Task: estimate the DFT-r2SCAN result for ScCuAu (Cmcm).
Answer: electrical resistivity due to phonon scattering at 300 K in the direction of highest conductivity, calculated with r²SCAN 10.05 μΩ-cm, resistivity anisotropy ρ_max/ρ_min (r2SCAN) 2.68, phonon-limited resistivity at 77 K from the Ziman formula (r2SCAN) 2.76 μΩ-cm, r2SCAN relative temperature coefficient of the electron-phonon resistivity, d(ln ρ)/dT, at 300 K 0.355 % per K, Drude relaxation time at 300 K (r2SCAN) 15.0 fs and intraband plasma energy at the r2SCAN level 4.59 eV

Task: estimate the DFT-r2SCAN result for K20NaGe5O4 (F-43m).
Answer: smallest principal value of ħω_p 1.64 eV, middle principal plasma frequency normalised by the highest 1, flat-surface solar absorptance 59 %, visible light transmittance of a film 10 nm thick 78 %, plasmonic FOM (−Re ε/Im ε) at 633 nm 0.41 and 633 nm reflectivity 34 %

Task: estimate the DFT-HSE06 result for Cs6BeBi2Te (R-3m).
Answer: computed smallest valence-to-conduction band separation at the same k-point 1.59 eV and computed electronic band gap Eg with SOC included 1.10 eV

Task: estimate the r²SCAN+U result for the orthorhombic BiFeO3(0 1 0) surface.
Answer: surface formation energy 0.9 J m-2

Task: estimate the DFT-r2SCAN result for Mg2SnGeN4 (Pmn2_1).
Answer: atomic volume 13 Å3/atom

Task: estimate the DFT-r2SCAN result for AlRhO3 (C2/m).
Answer: phonon thermal conductivity κph in the direction where it is highest, from the Boltzmann equation with r2SCAN at 300 K 92.48 W m⁻¹ K⁻¹ and lattice heat conductivity over linear thermal expansivity (λ_lat/α) at 300 K with the r2SCAN functional 17.79 MW/m

Q: What does DFT-r2SCAN give for LaIrO3 (Pnma)?
A: The lattice contribution to the thermal conductivity along a at 300 K (Boltzmann transport, r2SCAN functional) is 7.50 W m⁻¹ K⁻¹, the r2SCAN lattice thermal conductivity κL in the b direction at 300 K from the phonon Boltzmann equation is 6.00 W m⁻¹ K⁻¹, the phonon thermal conductivity along the c axis at 300 K from r2SCAN Boltzmann transport calculations is 6.44 W m⁻¹ K⁻¹, the phonon mean free path at 50% cumulative lattice thermal conductivity at 300 K (BTE, r2SCAN) is 25.9 nm, the r2SCAN-BTE orientationally averaged lattice thermal conductivity at 300 K in the isotopically pure limit is 6.68 W m⁻¹ K⁻¹ and the four-phonon contribution to the total scattering rate of heat-carrying phonons at 300 K (BTE, r2SCAN) is 5.7 %.

Q: What does r²SCAN+rVV10 give for Cs4Na2Y2(O2)F10 (Immm)?
A: The atomic volume is 19 Å3/atom.

Task: estimate the DFT-r2SCAN result for Cu3Sn (P6_3/mmc).
Answer: current spin polarization P (majority minus minority) 0.00 %, minimum plasma energy ħω_p over all directions 7.05 eV, plasma frequency maximized over polarization directions 7.19 eV, electron mean free path–resistivity product λρ_0 10.5 10⁻¹⁶ Ω m², ρ × λ (best axis) 9.9 10⁻¹⁶ Ω m² and ρλ along the worst axis 10.8 10⁻¹⁶ Ω m²

Q: What does DD-r²SCANH with spin-orbit coupling give for SrCdSn2O6 (R3)?
A: The bandgap difference (lowest direct − fundamental, DD-r2SCANH) is 0.11 eV.

Task: estimate the DFT-r2SCAN result for Fe8Co7Ni (R3m).
Answer: E_f -0.2 eV atom⁻¹

Q: What does r²SCAN+U give for Na3Li2Cu3Ti4O12 (P-1) (remark: without LO-TO splitting)?
A: The top zone-centre optical mode is 747 1/cm.

Q: What does r²SCAN+rVV10 give for Zn2BiSb3 (P4_1)?
A: The atomic volume is 32 Å3/atom.

Q: What does G0W0@r²SCAN give for SnTe2S8O18F6 (P-1)?
A: The offset of the lowest direct bandgap above the fundamental bandgap in one-shot GW before excitonic corrections is 0.00 eV.

Q: What does DFT-r2SCAN give for Ga2Si2O7 (P21/c)?
A: The lattice contribution to the thermal conductivity along a at 300 K (Boltzmann transport, r2SCAN functional) is 10.68 W m⁻¹ K⁻¹, the r2SCAN lattice thermal conductivity κL in the b direction at 300 K from the phonon Boltzmann equation is 10.44 W m⁻¹ K⁻¹, the phonon thermal conductivity along the c axis at 300 K from r2SCAN Boltzmann transport calculations is 8.98 W m⁻¹ K⁻¹, the phonon mean free path at 50% cumulative lattice thermal conductivity at 300 K (BTE, r2SCAN) is 75.1 nm, the r2SCAN-BTE orientationally averaged lattice thermal conductivity at 300 K in the isotopically pure limit is 10.24 W m⁻¹ K⁻¹ and the four-phonon contribution to the total scattering rate of heat-carrying phonons at 300 K (BTE, r2SCAN) is 6.3 %.

Task: estimate the r²SCAN+rVV10 result for the SnSb2(0 0 1) surface (P4/mmm).
Answer: work function φ 4.6 eV

Task: estimate the DFT-HSE06 result for AgCr(SeO3)2 (R-3).
Answer: computed smallest valence-to-conduction band separation at the same k-point 3.52 eV

Task: estimate the DFT-r2SCAN result for Ba2YGa (Cmcm).
Answer: theoretical density 4.04 g cm⁻³, cohesion energy 3.07 eV atom⁻¹ and electronic density of states at the Fermi level N(EF) 0.44 per eV per atom

Q: What does r²SCAN+rVV10 give for In2IF2 (I4/mmm)?
A: The rigidity modulus is 13.8 GPa and the Young's modulus (Y) is 37.3 GPa.

Q: What does r²SCAN+rVV10 give for Pr6OsTe2 (P-62m)?
A: The theoretical density is 8.04 g cm⁻³, the energy relative to competing phases is -4 meV/atom and the electronic density of states at the Fermi level N(EF) is 0.83 per eV per atom.

Q: What does DFT-HSE06 give for zircon-type HfSiO4 (temperature: 300)?
A: The largest principal value of the lattice thermal conductivity tensor at 300 K (HSE06, phonon BTE) is 22.09 W m⁻¹ K⁻¹, the isotropic average of κl at 300 K in the absence of isotopic disorder (HSE06 Boltzmann transport calculation) is 20.05 W m⁻¹ K⁻¹, the Γ_4ph/Γ_total of heat-carrying modes (300 K, BTE, HSE06) is 3.5 %, the phonon mean free path at which the normalized cumulative κL reaches 0.5 (BTE with HSE06, T = 300 K) is 82.2 nm, the lattice contribution to the a-axis thermal conductivity at 300 K (HSE06 + BTE) is 18.83 W m⁻¹ K⁻¹ and the lattice thermal conductivity along the b axis at 300 K from the Boltzmann transport equation with HSE06 is 18.83 W m⁻¹ K⁻¹.
Experimentally, it has a thermal conductivity of 11 W/(m K) (polycrystal, 295 K).

Task: estimate the r²SCAN+rVV10 result for IrZn2 (I4/mmm).
Answer: current spin polarization P (majority minus minority) 0.00 %, rms Fermi velocity 8.69 10⁵ m/s, minimum plasma energy ħω_p over all directions 5.53 eV, electron mean free path–resistivity product λρ_0 12.8 10⁻¹⁶ Ω m², ρ × λ (best axis) 11.8 10⁻¹⁶ Ω m² and ρλ along the worst axis 13.3 10⁻¹⁶ Ω m²

Q: What does DFT-r2SCAN give for Ba4HgSi (P2_1/m)?
A: The atomic volume is 41 Å3/atom.

Task: estimate the DFT-r2SCAN result for Lu3Pd8Sb4 (Fm-3m).
Answer: atomic volume 19 Å3/atom